DFT results

Within r²SCAN, a neutral Cd-on-Te antisite in Cd4Mg2S5Te (space group P3m1) (48-atom cell) (remark: doubtful) is found to have a net μ_spin per cell of 0.189 Bohr magnetons and a highest spin magnetic moment among all atomic sites of 0.013 Bohr magnetons.
Within GGA-PBE, AgTaO₃ (space group R-3c, No. 167) is found to have a V/N of 12 Å³ per atom. As measured, AgTaO3 (R3c) has a volume of 12.10 Å³/atom (diffraction).
Within GGA-PBEsol, scheelite HfGeO₄ is found to have a V/N of 10 Å³ per atom. Experimentally, it has a volume of 10.34 Å³/atom (diffraction).
BiAs₇ (space group R3m, No. 160) was studied in r²SCAN+D3(BJ) (remark: doubtful: it relaxed to a cell whose proportions differ from the given one's by over 8%), where its V/N equals 24 Å³ per atom.
Within GGA-PBEsol, Ti2AlC MAX phase (space group P63/mmc) is found to have a cell parameter a of 3.040 Å and a unit-cell edge length c of 13.64 Å. Experimentally, it has a = 3.058, c = 13.649 Å (polycrystal).
Within SCAN, ST12 C is found to have a computed energy band gap of 5.5 eV. In the lab, C (diamond, Fd-3m) shows a band gap of 5.45 eV.
Within PET-MAD-S 1.6 (machine-learned potential), ordered In₀.₄Ga₀.₆P(010) (space group Cm, No. 8) (film thickness 4.0 Å) is found to have a surface energy per unit area of 0.6 J/m².
Within LDA, NbWO₄ (space group Cmmm, No. 65) (remark: without LO-TO splitting) is found to have a highest Γ-point phonon frequency of 726 cm^-1.
Within SevenNet-l3i5 (machine-learned potential), ordered ZnSe₀.₅Te₀.₅(11-20) (space group R3m, No. 160) (film thickness 4.2 Å) is found to have a surface energy per unit area of 0.2 J/m².
Within GGA-PBE, an antimony substitutional on tin in ordered Si₀.₅Ge₀.₂₅Sn₀.₂₅ (space group R3m, No. 160) (on 1 of 7 sublattice sites) (remark: doubtful) is found to have a D(E) averaged from about 0.4 eV below to about 0.4 eV above E_F of 0.175 states/eV per atom.
A neutral vacant carbon site (site 5 of 6) in SnSi₅C₆ (space group P3m1, No. 156) (relative to the pure elements, supercell of 48 atoms) was studied in GGA-PBEsol, where its E_form equals 3.7 eV.
Within rSCAN, monoclinic Bi₂O₃(010) (film thickness 4.0 Å) (remark: doubtful: it includes the strain energy of another functional's geometry) is found to have a surface energy per unit area of 0.3 J/m².
The (010) surface of TiCoSi4 (space group Amm2) (6.9 Å film) was studied in GGA-PBEsol, where its computed energy band gap equals 0.0 eV.
α-CsCl was studied in HSE, where its computed lowest direct band-gap energy E_dir equals 6.545 eV. Experimentally, it has a band gap of 8.1 eV.
Within r²SCAN, a neutral vacant aluminum site (site 2 of 2) in InGaAl₂N₄ (space group Pm, No. 6) (relative to the pure elements, supercell of 32 atoms) is found to have an E_form of 9.0 eV.
N substituting for C (site 3 of 3) in 6H-SiC (space group P63mc) (1 in 24) was studied in GGA-PBE, where its cell parameter a equals 3.090 Å, its unit-cell edge length c equals 15.15 Å, its avg. dopant–NN distance (4 neighbors) equals 1.927 Å and its per-atom volume change ΔV/V_0 equals -0.410 %.
Within MACE-MPA-0+D3(BJ) (machine-learned potential), GaAl2As2P (space group Cm) is found to have a V/N of 22 Å³ per atom.
LiAlPI (space group R3m, No. 160) was studied in LDA, where its cell parameter a equals 4.192 Å, its unit-cell edge length c equals 19.44 Å, its density ρ equals 3.230 g/cm³, its average nearest-neighbor distance equals 2.392 Å and its shortest interatomic distance equals 2.139 Å.
Within r²SCAN, Mg₃ZnSe₂S₂ (space group Cmmm, No. 65) (remark: doubtful: it includes the strain energy of another functional's geometry) is found to have a mixing energy relative to Mg₃ZnS₄ and Mg₃ZnSe₄ in the Cmmm structure of 25.24 meV per atom.
A strontium substitutional on potassium in KPd₂O₃ (space group R-3m, No. 166) (on 1 of 8 sublattice sites) was studied in r²SCAN, where its energy of substitution equals -1.9 eV.
A two-dimensional crystal of rhombohedral Bi₂Te₃ (2 monolayers) was studied in r²SCAN+D3(BJ), where its cleaving energy equals 0.3 J/m².
Within r²SCAN, As substituting for Se (site 1 of 2) in Ge2SSe3 (space group C2) (4.17% As) is found to have a cell parameter a of 10.98 Å, a lattice constant b of 5.918 Å, a unit-cell edge length c of 5.816 Å, an avg. dopant–NN distance (2 neighbors) of 2.438 Å and a per-atom volume change ΔV/V_0 of -0.383 %.
Within PBE0@PBE, Ta₂O₅ (space group Cmmm, No. 65) is found to have a computed largest E_g near the Fermi energy of 4.658 eV and a computed occupied-unoccupied gap of 4.658 eV. As measured, Ta2O5 (Amm2) has a band gap of 4.0 eV (powder, diffuse reflectance).
A silver substitutional on iron (next to 4 Fe, 4 Ni and 4 Pt) in Fe₅Co₂Pt₂Ni (space group P4/mmm, No. 123) (with 20% silver) was studied in GGA-PBEsol, where its D(E) averaged from about 0.4 eV below to about 0.4 eV above E_F equals 0.809 states/eV per atom, its spin polarization ratio near the Fermi energy equals -45.84 %, its net μ_spin per cell equals 15.48 Bohr magnetons and its highest spin magnetic moment among all atomic sites equals 2.786 Bohr magnetons.
Within GGA-PBEsol, a film with its surfaces parallel to the (010) planes of Ag₂InSn (around 10 Å in thickness, indices relative to the ordered structure's axes, outermost In exchanged for Sb) is found to have a WF of 4.3 eV.
Within GGA-PBEsol, BaSrF₂I₂(010) (space group P2₁/m, No. 11) (film thickness 9.1 Å) is found to have a surface energy per unit area of 0.3 J/m².
CuPt-ordered Ga₀.₅Al₀.₅As(11-20) (film thickness 18.0 Å) was studied in PW91, where its VBM depth below vacuum equals 5.0 eV.
Within GGA-PBE, a neutral vacant strontium site in Li₄Sr (space group P6₃/mmc, No. 194) (calculated in a cell of 30 atoms) is found to have an average outward relaxation of the first-neighbor shell around the defect of -0.002 Å and a maximum host-atom displacement of 0.076 Å.
Within AM05, Mn substituting for Zn (site 1 of 2) in MgZn3O4 (space group Amm2) (1 in 12) (remark: doubtful: it includes the strain energy of another functional's geometry) is found to have an energy of substitution of 0.6 eV.
1T-TiSe₂ was studied in SevenNet-0 (machine-learned potential) (remark: doubtful: it includes the strain energy of another functional's geometry), where its ΔE_f equals -1.1 eV/atom.
Within r²SCAN+D3(BJ), Cd3SeS2 (space group Imm2) is found to have an electron effective mass of 0.13 m0.
Within rev-vdW-DF2, a gallium substitutional on copper in CuCo₂S₄ (space group I4₁/amd, No. 141) (on 1 of 4 sublattice sites) is found to have a D(E) averaged from about 0.4 eV below to about 0.4 eV above E_F of 0.320 states/eV per atom.